Simulation summary

Formula; Space group; Case; measured; Functional; Remark; Result
KBaP; F-43m; -; -; LDA; doubtful; "direction-averaged optical dielectric constant 6.391; n_∞ (orientational average) 2.528"
SrCuO2; Cmcm; -3.6% [001] uniaxial strain, lateral dimensions fixed; -; r2SCAN; -; "avg. NN distance r_NN 2.041 Å; shortest Cu nearest-neighbour distance 1.898 Å; distance from Cu to its farthest first-shell neighbor 1.907 Å"
LaCdPTe; R-3m; -; -; r2SCAN; -; "Hill shear modulus 11.98 GPa; VRH-averaged elastic modulus E 30.39 GPa; C11 71.62 GPa; C12 20.44 GPa; C13 7.89 GPa"
Fe4Pd4Pt5; I4/m; -; -; r2SCAN; -; "density of electronic states g(E) within roughly 0.4 eV on either side of the Fermi level 0.637 states/eV per atom; spin polarisation in the vicinity of the Fermi level -46.63 %; largest local magnetic moment (spin contribution) 3.387 Bohr magnetons"
ScHfTaO6; P-31c; -; -; SevenNet-0 (machine-learned potential); without LO-TO splitting; highest phonon wavenumber at q = 0 (without LO–TO splitting) 676 cm⁻¹
Ni3AgSb2Bi; Cm; +1.5% [001] uniaxial strain, lateral dimensions fixed; -; r2SCAN; -; "avg. NN distance r_NN 2.566 Å; shortest Ag nearest-neighbour distance 2.692 Å; distance from Ag to its farthest first-shell neighbor 3.376 Å"
CuAlF6; P3; -; -; SevenNet-l3i5 (machine-learned potential); -; "Hill shear modulus 41.46 GPa; VRH-averaged elastic modulus E 90.65 GPa; highest Γ-point phonon frequency of the simulation cell 630.8 cm⁻¹; E − E(R-3 ordering) -21.36 meV/atom; ν (Hill average) 0.093; longitudinal sound velocity v_l (polycrystalline) 5.041 km/s"
MoAg4; I4/mmm; -; -; EAM (force field); without LO-TO splitting; highest phonon wavenumber at q = 0 (without LO–TO splitting) 185 cm⁻¹
ζ′-Au5Sn; -; -; volume 17.88 Å³/atom (diffraction); AM05; -; volume 17.8 Å^3/atom
SiH4; C2/c; at 4 GPa; -; HSE06+BSE; -; median optical excitation energy 7.244 eV
CoPSe; P21/c; -1.2% biaxial strain in the (100) plane; -; r2SCAN; -; "E_strain 5.228 meV/atom; average in-plane normal stress (+ tensile, − compressive) -4.661 GPa"
Sr2PbO4; P21/c; -; -; PBEsol; doubtful: two programs disagree under PBEsol; directionally averaged hole effective mass (harmonic mean) 4.535 m_e
Zr3Pt2NiGe3; P3m1; -; -; r2SCAN; -; electron effective mass 1.14 m_e
ordered TiSe1.5Te0.5; P3m1; -; -; r²SCAN+rVV10; doubtful: the gap is so narrow that the bands may be crossed or inverted; calculated direct band gap 0.467 eV
Pd6NiAg; P4/mmm; +0.5% [001] uniaxial strain; -; EAM (force field); -; volume 14.6 Å^3/atom
Nb5W4Mo; P4/mmm; -; -; r2SCAN; -; "lattice parameter along the a axis 3.223 Å; lattice constant c 16.17 Å; mass per unit volume 12.81 g/cm^3; avg. NN distance r_NN 2.792 Å"
Nb2Pt3S6Se4; P3m1; -; -; OFR2; -; density of electronic states g(E) within roughly 0.4 eV on either side of the Fermi level 0.301 states/eV per atom
CrRuGa; P3m1; -; -; PBEsol+DMFT; -; "largest local d moment surviving at long times in the paramagnet 3.054 Bohr magnetons; highest instantaneous on-site magnetic moment of the d electrons 3.403 Bohr magnetons"
BaSrHfS4; Cmmm; -; -; HSE06; doubtful; electron effective mass 0.27 m_e
PbO2; Fm-3m; pressure: 3 GPa; "PbO2 (fluorite, Fm-3m) at ambient pressure: a = 5.349 Å; PbO2 (plattnerite, P42/mnm) at ambient pressure: density 9.375 g/cm³ (given as specific gravity)"; r2SCAN; -; "lattice parameter along the a axis 5.299 Å; mass per unit volume 10.68 g/cm^3; avg. NN distance r_NN 2.294 Å; shortest O nearest-neighbour distance 2.294 Å; distance from O to its farthest first-shell neighbor 2.294 Å; volume strain ε_V -1.748 %"
La4Rh2Cu3Au; Cm; (001) in-plane biaxial strain of -1%; -; PET-MAD-S 1.6 (machine-learned potential); -; volume 22.3 Å^3/atom
AgHf2N3; P-3m1; -; -; PET-OMAD-S+D3(BJ) (machine-learned potential); without LO-TO splitting; highest phonon wavenumber at q = 0 (without LO–TO splitting) 637 cm⁻¹
Nb2W3TiC6; P4mm; -; -; SG4; -; E_f -0.31 eV atom⁻¹
MoSSe; Pm; -; -; r²SCAN+D3(BJ); -; E_f -0.90 eV atom⁻¹